First-principles data

formula  symmetry  system  theory  remark  theoretical smallest direct gap [eV]  expt.
GaTe  R3m  sheet, 1 layer  HSE06@PBE  -  2.644  GaTe (P63/mmc): smallest direct gap 1.45 eV (film, optical transmission)
MgZnSe2  R3m  -  GLLB-SC  -  2.961  -
open-framework silicon (Si24)  -  (001) surface, 6.4 Å film with H-terminated surfaces  DFT-PBEsol  -  0.690  bulk Si (Cmcm): smallest direct gap 1.39 eV (powder, optical absorption edge)
ZnSiCl6  No. 148  -  HSE06@PBE  -  3.423  -
BiSbSe2Te  No. 160  2D sheet, 2L  PBE+D3(BJ)  -  0.408  bulk BiSbSe2Te (tetradymite solid solution, R-3m): band gap 0.3 eV (77 K, scanning tunneling spectroscopy)
w-boron nitride  No. 186  (11-20) surface, thickness t = 5.1 Å  HSE06@PBE  -  5.426  BN (hexagonal layered, P63/mmc): smallest direct gap 6.36 eV (film, 300 K, photocurrent excitation spectroscopy)
ordered AlP0.5As0.5  No. 160  (11-20) surface, thickness t = 7.9 Å  SCAN  -  1.851  -
As2Te3 (arsenic telluride)  No. 12  -  DFT-HSE06  -  0.788  band gap 1.0 eV (monoclinic, 0 K)
cubic boron arsenide  -  (110) surface, thickness t = 6.7 Å  HSE06@PBE  -  2.422  bulk BAs (zinc blende, F-43m): smallest direct gap 4.12 eV (300 K, spectroscopic ellipsometry)
InAl2As3  No. 119  -  SCAN  -  1.452  -
SnSeS  -  (110)-cut slab, ~8 Å thick ({100} of the parent cubic lattice)  DFT-PBEsol  -  0.686  -
LiBeP  No. 129  (100) surface, thickness t = 7.2 Å  DFT-PBE  -  1.921  -
ordered SnS0.5SeTe0.5  No. 6  2D sheet, 1-layer slab  r2SCAN+D3(BJ)  -  0.360  -
rhombohedral BiI3  R-3  sheet, 3 layers  r2SCAN+D3(BJ)  -  2.750  bulk BiI3 (R-3): smallest direct gap 1.96 eV (single crystal, spectroscopic ellipsometry)
ordered Sn0.5Ge0.5SSe  No. 6  2D sheet, 1-layer slab  PBE0@PBE  -  1.726  -
CsCaBr3 (cesium calcium bromide)  No. 194  (10-10) surface, thickness t = 20.0 Å  RPBE  -  4.472  -
rutile tin dioxide  -  (110) surface, thickness t = 13.5 Å  DFT-r2SCAN  -  1.309  bulk SnO2 (rutile, P42/mnm): band gap 3.8 eV (powder, UV-vis-NIR diffuse reflectance)
ZnPS3  No. 12  -  DFT (LDA)  -  2.211  -
Cs2O (cesium oxide)  No. 166  (11-20) surface, thickness t = 8.5 Å  DFT (LDA)  -  1.330  bulk Cs2O (R-3m): smallest direct gap 2.2 eV (powder, 4.2 K, optical absorption)
Na3AlGeSe  No. 46  (010) surface, thickness t = 20.6 Å  HSE06@PBE  -  1.194  -
InGa5P3As3  No. 157  (10-10) surface, thickness t = 6.0 Å  HSE06@PBE  -  2.099  -
GeSSe  No. 156  2D sheet, 2L  HSE06+D3(BJ)  doubtful: the step to a band edge, which was taken from another method's bands, may not hold here  1.186  -
BaSrZn2O2S2  Amm2  (010) surface, 7.7 Å film  HSEsol  -  3.183  -
ordered GaSe0.5S0.5  No. 164  2D sheet, 1-layer slab  PBE+D3  -  2.207  -